1. H4MgCdO4 (space group C2/m): vdW-DF-C09 theoretical band gap 2.34 eV
2. ordered Sn0.5Ge0.5N (space group Ima2): AM05 theoretical band gap 0.61 eV
3. ordered SnGe0.5Si1.5N4 (space group Pm): vdW-DF theoretical band gap 2.16 eV
4. rock-salt zirconium nitride (space group Fm-3m): revTPSS theoretical band gap 0.00 eV; vs measured: band gap = 0 eV (a metal, no gap)
5. zinc telluride (space group F-43m): PBE theoretical band gap 1.77 eV; vs measured: band gap = 2.25 eV (sphalerite, at Γ)
6. BaZrPCl, sheet: GLLB-SC theoretical band gap 0.83 eV
7. portlandite CaH2O2, 2D sheet, 2 monolayers: PBE+D3(BJ) theoretical band gap 3.72 eV
8. TaNbO5 (space group P2_1/m), (010) facet, film thickness 3.8 Å: PBEsol theoretical band gap 2.73 eV
9. Al3As2Bi (space group I-4m2): HSEsol theoretical band gap 1.22 eV
10. ordered Rb0.5Na0.5LiO (space group Pmn2_1), (100) facet, film thickness 6.9 Å: SCAN theoretical band gap 1.78 eV
11. MgHf2N3I (space group P4/mmm): rev-vdW-DF2 theoretical band gap 0.00 eV
12. NaAg3Li4S4 (space group P-43m): PBE+D3(BJ) theoretical band gap 1.18 eV
13. NiMn (space group R-3m): PBEsol (remark: doubtful) theoretical band gap 0.00 eV; vs measured: NiMn (L1_0, P4/mmm): band gap = 0 eV (a metal, no gap)
14. orthorhombic cadmium diphosphide, (010) facet, film thickness 11.0 Å: PBE theoretical band gap 0.88 eV; vs measured: bulk CdP2 (P43212): band gap = 2.02 eV (single crystal, 293 K)
15. Zn2Al5 (space group C2/m), (100) facet, film thickness 4.7 Å: PBE theoretical band gap 0.00 eV
16. TiTaGeSi3 (space group C2), (100) facet, film thickness 4.2 Å: PBEsol theoretical band gap 0.00 eV
17. Hf3SiO8 (space group Immm): PBEsol theoretical band gap 2.68 eV
18. ordered Mg0.25Zn0.75SiO3 (space group C2): HSE06@PBE theoretical band gap 5.78 eV
19. ZrSnS2Se2 (space group Pm), 2D sheet, layer count 1: HSE06 theoretical band gap 0.64 eV
20. NaSrAs (space group P-62m), (10-10) facet, film thickness 6.7 Å: PBE0@PBE theoretical band gap 1.46 eV
21. rock-salt germanium telluride (space group Fm-3m): PBEsol (remark: doubtful: the gap is so narrow that the bands may be crossed or inverted) theoretical band gap 0.07 eV; vs measured: GeTe (R3m): optical gap = 0.8 eV (crystalline, approximate absorption edge, probably Burstein-shifted above the true gap)
22. antimony sulfoiodide (space group Pnma): HSE06@PBE theoretical band gap 2.24 eV; vs measured: band gap = 1.89 eV (paraelectric orthorhombic Pnma, single crystal, 300 K, optical absorption spectroscopy)
23. TiVP4O14 (space group P1): PBE theoretical band gap 0.17 eV
24. AlYO3 (space group P3m1), (11-20) facet, film thickness 9.9 Å: HSE06@PBE theoretical band gap 5.01 eV
25. Ge3STe2 (space group Cm): PBE theoretical band gap 0.48 eV
26. SbVC2 (space group R3m): PBE+D3(BJ) (remark: doubtful: the gap is so narrow that the bands may be crossed or inverted) theoretical band gap 0.07 eV
27. TaMoSe4 (space group Cm), 2D sheet, 2 monolayers: PBEsol theoretical band gap 0.00 eV
28. CsCl-type iron rhodium: optB88-vdW theoretical band gap 0.00 eV
29. In2AlN3 (space group Cmc2_1), (100) facet, film thickness 15.4 Å: PBE theoretical band gap 0.76 eV
30. rhombohedral LaAlO3 (space group R-3c): PBEsol theoretical band gap 3.95 eV; vs measured: band gap = 5.6 eV (perovskite)
31. ordered CsGeCl1.5Br1.5 (space group Cm): PBEsol theoretical band gap 0.23 eV
32. Ta2ZnS4 (space group P-3m1), 2D sheet, layer count 1: LDA (remark: doubtful: the gap is so narrow that the bands may be crossed or inverted) theoretical band gap 0.13 eV